Formula & Symmetry & Method & Remark & Result & observed \\
\hline
RbMg$_{4}$Bi$_{3}$ & P4/mmm & LDA & - & ΔE$_{f}$ -0.40 eV/atom & - \\
C10H12N2O4 & P-1 & HSE06+D3 & - & volume per atom 8.7 Å^3/atom & volume 9.23 Å³/atom (294 K, diffraction) \\
SnSb$_{2}$Se$_{2}$Te$_{2}$ & I$\bar{4}$m2 & WC & doubtful: it includes the strain energy of another functional's geometry & ΔE$_{f}$ -0.11 eV/atom & - \\
AlGa$_{3}$Sn$_{4}$S$_{4}$ & Pm & r2SCAN+rVV10+SOC & - & electronic DOS in a window of about ±0.4 eV centered on the Fermi energy 0.281 states/eV per atom & - \\